Computed values

## hexagonal Sb4Si3 (P63/m, hexagonal)
GGA-PBEsol results
near-Fermi-level density of states (DOS, window half-width ≈ 0.4 eV): 0.324 states/eV per atom

## WC-type vanadium(III) nitride
GFN1-xTB (tight binding) results
structural energy difference relative to the P63/mmc form: -1.05 meV atom⁻¹

## tetragonal PtRhTi2 (P4/mmm, tetragonal)
MS2 results
calculated Eg: 0.0 eV

## In6PAs4Sb (R3)
HSE results
calculated Eg: 0.3 eV

## cubic CrMn2Sn (Fm-3m, cubic), constrained to the WMn2Sn lattice
GGA-PBE results
remark: doubtful
average nearest-neighbor distance: 2.638 angstrom
⟨dNN⟩ (Cr site, 8-fold coordination): 2.638 angstrom

## tetragonal Ba2BiO6Ta (P4/mmm, tetragonal)
r²SCAN results
unit-cell edge length a: 4.290 angstrom
cell length c: 8.629 angstrom
calculated density: 7.955 g cm⁻³
average nearest-neighbor distance: 2.255 angstrom

## cubic zinc monosulfide, -2.4% (001) biaxial strain
GGA-PBE results
remark: without LO-TO splitting
highest phonon wavenumber at q = 0 (without LO–TO splitting): 278 cm^-1
expt.: unstrained ZnS (F-43m): highest zone-centre phonon = 277.5 cm⁻¹ (16 K, Raman scattering)

## cubic AlGaO3 (Pm-3m, cubic)
RPBE results
volume per atom: 10 Å^3/atom

## L10 iron palladium, pressure: 10 GPa
GGA-PBE results
net magnetization: 1.6 μ_B/atom
expt.: Fe0.5Pd0.5 (alloy, Fm-3m) at ambient pressure: saturation moment per atom = 1.604 μB

## Cu2S (Pn-3m)
PBEsol+D3(BJ) results
volume per atom: 19 Å^3/atom
expt.: Cu2S (P43212): volume = 15.02 Å³/atom (diffraction)

## tetragonal C5PbSi4 (I-4, tetragonal)
PET-OMat-S (machine-learned potential) results
C44: 188.6 GPa
Poisson's ratio (Hill): 0.183
polycrystalline P-wave velocity: 8.307 km s⁻¹
transverse wave speed cT in a polycrystalline solid: 5.175 km s⁻¹
Debye temperature derived from elastic moduli: 746.8 K

## monoclinic Cl4N2PSb (Cm, monoclinic)
DFT-LDA results
remark: doubtful
direction-averaged hole mass mh (harmonic mean): 3.446 m_0

## ferroelectric LiTaO3 (R3c), -1.2% biaxial strain in the (11-20) plane
HSE06@PBE results
calculated Eg: 5.7 eV
expt.: unstrained LiTaO3 (R3c): band gap = 4.7 eV

## tetragonal CHf2N (P4/mmm, tetragonal), -2.4% (001) biaxial strain
GGA-PBE results
remark: without LO-TO splitting
highest phonon wavenumber at q = 0 (without LO–TO splitting): 598 cm^-1

## ordered GaTe0.5Se0.5, two-dimensional crystal
r²SCAN results
remark: doubtful
ionisation energy: 5.4 eV

## MgCd3S3Se (R3m)
GGA-PBE results
calculated Eg: 1.0 eV

## AsBiSe2Te, two-dimensional crystal, both in-plane lattice constants changed by +1%
GGA-PBE results
E(ε) − E(0): 1.317 meV atom⁻¹
average in-plane stress σ2D (+ tensile, − compressive): 0.825 N/m

## NaZn2 (P6/mmm)
PET-OMAD-S (machine-learned potential) results
volume per atom: 18 Å^3/atom

## monoclinic NbO5Ta (Pm, monoclinic), +1% (010) biaxial strain
CHGNet 0.3.0 (machine-learned potential) results
remark: doubtful
E(ε) − E(0): 4.283 meV atom⁻¹
half-trace of the in-plane stress tensor (compression negative): 4.532 GPa

## monoclinic Cd4Pb4S7Se (Cm, monoclinic)
GGA-PBEsol results
volume per atom: 28 Å^3/atom

## CuAu-ordered Ga0.5Al0.5As
DFT-LDA results
volume per atom: 22 Å^3/atom

## RbCl (Pm-3m), +1.2% uniaxial strain along [110]
GW (G0W0@LDA) results
calculated lowest direct bandgap: 7.836 eV
expt.: unstrained RbCl (rocksalt, Fm-3m): band gap = 8.2 eV (80 K, direct, Γ15(3/2)-Γ1 interband threshold, optical absorption)

## rhombohedral NbW (R-3m, rhombohedral)
PET-OMat-S (machine-learned potential) results
E_form: 0.0 eV atom⁻¹

## cubic AgMnPtSn (F-43m, cubic), constrained to the MnPtAgGe lattice
GGA-PBE results
calculated Eg: 0.0 eV

## AgAu2Sn (Pmm2), +3.6% uniaxial strain along [010]
r²SCAN results
near-Fermi-level density of states (DOS, window half-width ≈ 0.2 eV): 0.272 states/eV per atom

## hexagonal Cu6TaW (P-6m2, hexagonal)
GGA-PBEsol results
E_form: 0.3 eV atom⁻¹

## orthorhombic PdPtSi2 (Pmn21, orthorhombic), +1.6% (100) biaxial strain
MACE-MPA-0 (machine-learned potential) results
volume per atom: 15 Å^3/atom

## monoclinic ZrSiO4 (zirconium(IV) silicate) (C2, monoclinic)
GGA-PBE results
me*: 0.67 m_0

## Ta5Nb3C8 (R3m), +0.75% uniaxial strain along [0001]
GGA-PBE results
unit-cell edge length a: 3.162 angstrom
cell length c: 62.54 angstrom
calculated density: 11.77 g cm⁻³
average nearest-neighbor distance: 2.238 angstrom
min. Ta–1NN distance: 2.228 angstrom
first-shell Ta bond distance (max.): 2.248 angstrom

## monoclinic As2Te3 (diarsenic tritelluride) (C2/m, monoclinic)
PET-OMAD-S+D3(BJ) (machine-learned potential) results
min. optical phonon freq. at Γ (imag. as negative): 47.60 cm^-1

## orthorhombic AlB2GaN4 (Amm2, orthorhombic), uniaxial strain ε = +1% along [100]
GGA-PBEsol results
min. optical phonon freq. at Γ (imag. as negative): 197.7 cm^-1
mean electronic dielectric constant ε∞: 5.163
orientationally averaged refractive index in the long-wavelength limit: 2.272

## orthorhombic GePtRuSi (Pmn21, orthorhombic)
DFT-LDA results
calculated Eg: 0.0 eV